Simulation summary

CsErZnTe3 (Cmcm) by PBE → formation energy -1.1 eV per atom
YNi2B2C (I4/mmm) by revTPSS → lattice constant a 3.510 Å, lattice constant c 10.343 Å; vs experimental value: a = 3.533 Å (diffraction)